Calculations on tetragonal AlAuSe₄Si [I4̄, #82] with DFT-r2SCAN yield an elastic tensor component C13 of 35.23 GPa, an elastic tensor component C33 of 65.67 GPa, an elastic tensor component C44 of 27.08 GPa, a Hill-averaged Poisson ratio of 0.279, a longitudinal sound speed in the polycrystalline material of 3.619 km/s and a transverse elastic wave velocity in the polycrystal of 2.004 km/s. Calculations on Ti5Mg3 [Cmmm] with DFT-r2SCAN yield an atomic volume of 18.5 Å3/atom. Calculations on trigonal SSe₇Sn₃Ti [P3m1, #156] with rVV10 yield an atomic volume of 25.6 Å3/atom. With DFT-r2SCAN, we obtain for Fe6Si [R-3m] (spins ferromagnetic) a lattice parameter a of 4.020 Å, a unit cell dimension c of 17.17 Å, a density of 7.529 g/cm^3 and an average distance from each atom to its closest neighbor of 2.432 Å. Calculations on gamma-CuTi [P4/nmm, #129] (+0.75% shear strain between [001] and [100]) with DFT-r2SCAN yield a density of states within about 0.2 eV of the Fermi energy of 0.582 states/eV per atom, an average electron speed at the Fermi level of 3.878 10⁵ m/s, an energy difference ΔE with respect to the unstrained lattice of 0.210 meV/atom and a shear stress component of 0.651 GPa. With DFT (LDA), we obtain for NaMgSb [P4/nmm] a direction-averaged hole mass m_h (harmonic mean) of 0.385 m_0. With N12, we obtain for monoclinic C₁₀H₆Tl₂F₄N₄ [C2/m, #12] (at 3 GPa) (remark: doubtful) a direction-averaged hole mass m_h (harmonic mean) of 2.227 m_0. With RPA@r2SCAN, we obtain for cubic OV [F4̄3m, #216] (remark: not the ground state) a total energy with respect to the R3̄m structure of 127.2 meV/atom. With revTPSS, we obtain for tetragonal La₂Sb [I4/mmm, #139] a formation energy per atom of -0.97 eV atom⁻¹. Measurements on it find a formation enthalpy of -293.8 kJ/mol (300 K, direct-reaction isoperibol calorimetry). Calculations on rhombohedral In₆IrO₁₂ [R3̄, #148] (+1% uniaxial strain along [0001], other dimensions held) with N12 yield a computed bandgap of 0.00 eV. With DFT-r2SCAN, we obtain for Hf3Zr2Co2 [C2/m] a density of states within about 0.2 eV of the Fermi energy of 1.038 states/eV per atom. Calculations on VSe [Cmcm] with DFT (LDA) yield a computed bandgap of 0.21 eV. Calculations on cubic Cl₆Fr₂KSc [Fm3̄m, #225] with DFT-HSE06 yield an optical absorption threshold at 10 per micron of 5.983 eV, an optical reflectivity at a wavelength of 589 nm of 6.360 %, a real part of the complex refractive index at 589 nm of 1.675, an extinction coefficient at 589 nm of 0.000, a real part of the complex refractive index at 193 nm of 2.059 and an extinction coefficient at 193 nm of 0.834. Calculations on rhombohedral MnO₈V₃Zn₂ [R3̄m, #166] (+1.5% biaxial strain in the (0001) plane, other dimensions held) with PBEsol+DMFT yield a largest local d moment surviving at long times in the paramagnet of 4.660 Bohr magnetons and a highest instantaneous on-site magnetic moment of the d electrons of 4.698 Bohr magnetons. Calculations on triclinic C₁₂H₁₂Br₁₂ [P1̄, #2] with r2SCAN+rVV10 yield a density of 3.130 g/cm^3, an average distance from each atom to its closest neighbor of 1.436 Å, a lattice parameter a of 7.317 Å, a b of 8.342 Å, a unit cell dimension c of 10.57 Å and a mean distance between the Br site and its first-shell neighbors of 1.971 Å. With r2SCANh, we obtain for monoclinic Pb₃SSeTe [C2/m, #12] (-2.4% biaxial strain in the (100) plane) a computed bandgap of 0.78 eV. Calculations on Ni2Ge [P63/mmc] (-0.8% uniaxial strain along [11-20]) with DFT-PBEsol yield a density of states within about 0.2 eV of the Fermi energy of 0.604 states/eV per atom, an energy difference ΔE with respect to the unstrained lattice of 0.365 meV/atom and a σ_uniaxial (tensile > 0) of -1.135 GPa. Calculations on orthorhombic CoTi [Pnma, #62] with HISS (remark: doubtful: it relaxed to a cell whose proportions differ from the given one's by over 8%) yield an atomic volume of 12.7 Å3/atom. Calculations on Ti4AuTl3 [P4/mmm] with optB88-vdW (remark: doubtful: it includes the strain energy of another functional's geometry) yield a formation energy per atom of 0.01 eV atom⁻¹. Calculations on monoclinic K₄O₄Th [C2/m, #12] with DFT-r2SCAN (remark: doubtful) yield a direction-averaged hole mass m_h (harmonic mean) of 3.272 m_0. With optB88-vdW, we obtain for CaAl2As2 [P63/mmc] an atomic volume of 23.8 Å3/atom. Calculations on tetragonal Ag₃Nb [P4/nmm, #129] with DFT-PBEsol yield an optical reflectivity at a wavelength of 589 nm of 66.47 %, a real part of the complex refractive index at 589 nm of 2.161, an extinction coefficient at 589 nm of 3.973, a real part of the complex refractive index at 193 nm of 0.967 and an extinction coefficient at 193 nm of 1.772. Calculations on L12 AgPt₃ (+2.25% uniaxial strain along [111]) with M11-L yield an average electron speed at the Fermi level of 4.440 10⁵ m/s. Calculations on monoclinic AuPS₂ [Pm, #6] with rev-vdW-DF2 (remark: without LO-TO splitting) yield an ω_max(Γ) of 562 1/cm.